PET-OMat-S (machine-learned potential) gives Si₃NbC₂N₂ (R3m) (remark: without LO-TO splitting) a top optical phonon of 711 cm-1.
PET-OMat-S (machine-learned potential) predicts that the V-Pd compound VPd₃ (P6₃/mmc) (remark: without LO-TO splitting) has a top optical phonon of 223 cm-1.
EAM (force field) gives the Au-Cu compound Au₃Cu₂ (R3̄m) (remark: without LO-TO splitting) a top optical phonon of 192 cm-1.
MACE-MPA-0 (machine-learned potential) predicts that Sr4ZnCdSn4O2S12 (P-4) (remark: without LO-TO splitting) has a top optical phonon of 624 cm-1.
PET-OMAD-S (machine-learned potential) predicts that the Ta-W compound TaW₅ (C2/m) (remark: without LO-TO splitting) has a top optical phonon of 208 cm-1.
GGA-PBEsol gives strontium uranium manganese oxide (Sr₂UMnO₆) (Fm3̄m) (remark: without LO-TO splitting) a top optical phonon of 569 cm-1.
MACE-MPA-0 (machine-learned potential) gives gadolinium manganese iridium arsenide (Gd₂MnIr₄As₃) (P4̄m2) (remark: without LO-TO splitting) a top optical phonon of 262 cm-1.
BLYP predicts that Si₃As₄ (P4̄3m) (-4.5% uniaxial deformation along [111]) (remark: without LO-TO splitting) has a top optical phonon of 405 cm-1.
PET-OMat-S (machine-learned potential) gives Ag3Ge (P63/mmc) (remark: without LO-TO splitting) a top optical phonon of 142 cm-1.
SevenNet-0 (machine-learned potential) predicts that Pt3Ni2Al (Cmmm) (remark: without LO-TO splitting) has a top optical phonon of 328 cm-1.
r²SCAN predicts that CrSi₂ (chromium disilicide) (P4/mmm) (remark: not the ground state; without LO-TO splitting) has a top optical phonon of 498 cm-1. Experiment gives CrSi2 (P6222) a highest zone-centre phonon of 456 cm⁻¹ (the highest Raman-active mode, at 295 K, by Raman spectroscopy, on a single crystal).
MACE-MPA-0 (machine-learned potential) predicts that MnFe3Co3 (Fmm2) (remark: without LO-TO splitting) has a top optical phonon of 263 cm-1.
MEAM (force field) predicts that the Fe-Al compound Fe₇Al₂ (P3̄m1) (remark: without LO-TO splitting) has a top optical phonon of 348 cm-1.
LDA gives SnZnSeTe (Amm2) (remark: without LO-TO splitting) a top optical phonon of 186 cm-1.
MACE-MPA-0+D3(BJ) (machine-learned potential) gives Rb₂SI₄ (I4/mmm) (remark: without LO-TO splitting) a top optical phonon of 215 cm-1.
HSE predicts that PuSi₂ (plutonium disilicide) (P6/mmm) (remark: not the ground state; doubtful; without LO-TO splitting) has a top optical phonon of 255 cm-1.
MACE-MPA-0 (machine-learned potential) predicts that the Cr-Ir-Sn compound CrIr₂Sn (Fm3̄m) (remark: without LO-TO splitting) has a top optical phonon of 185 cm-1.
PET-OMat-S (machine-learned potential) gives the Ta-Mo compound Ta₇Mo (R3̄m) (remark: without LO-TO splitting) a top optical phonon of 182 cm-1.
PBEsol+D3 predicts that CO₂ (carbon dioxide) (P4₂/mnm) (remark: without LO-TO splitting) has a top optical phonon of 2366 cm-1. In experiments on CO2 (alpha-CO2 (cubic), Pa-3), the highest zone-centre phonon is 2344 cm⁻¹ (film, 65 K, infrared transmission spectroscopy).
GGA-PBEsol predicts that yttrium nickel indium germanide (Y₂Ni₃InGe₄) (P4̄m2) (remark: without LO-TO splitting) has a top optical phonon of 297 cm-1.
PET-OMat-S (machine-learned potential) predicts that CsSbTe2 (R3m) (remark: without LO-TO splitting) has a top optical phonon of 142 cm-1.
PET-OMat-S (machine-learned potential) predicts that CoNb2Si2 (C2/m) (remark: without LO-TO splitting) has a top optical phonon of 472 cm-1.
LDA predicts that MgBa₂SeO₆ (Fm3̄m) (remark: without LO-TO splitting) has a top optical phonon of 677 cm-1.
MACE-MPA-0 (machine-learned potential) predicts that HfTiAg (P4/nmm) (remark: without LO-TO splitting) has a top optical phonon of 232 cm-1.
PET-MAD-S 1.6 (machine-learned potential) predicts that lutetium carbide (Lu₃C₂) (P3̄m1) (remark: without LO-TO splitting) has a top optical phonon of 496 cm-1.
AM05 gives AlB2-type hafnium diboride (+3% uniaxial deformation along [0001], cell otherwise fixed) (remark: without LO-TO splitting) a top optical phonon of 839 cm-1.
PET-OMAD-S (machine-learned potential) gives mercury magnesium telluride (HgMgTe₂) (P6₃mc) (remark: without LO-TO splitting) a top optical phonon of 257 cm-1.
r²SCAN predicts that scandium cobalt germanide (Sc₅Co₄Ge) (P4/mmm) (remark: without LO-TO splitting) has a top optical phonon of 299 cm-1.
SevenNet-0 (machine-learned potential) gives Bi₄SiSe₈ (F4̄3m) (remark: without LO-TO splitting) a top optical phonon of 326 cm-1.
PET-OMAD-S (machine-learned potential) predicts that the Ag-Cu-Ir compound Ag₂Cu₄Ir (Imm2) (remark: without LO-TO splitting) has a top optical phonon of 223 cm-1.
PET-OMat-S (machine-learned potential) gives Co5RuAl6 (Cmmm) (remark: without LO-TO splitting) a top optical phonon of 411 cm-1.
SevenNet-l3i5 (machine-learned potential) predicts that La2Y2In2O (I4/mmm) (remark: without LO-TO splitting) has a top optical phonon of 222 cm-1.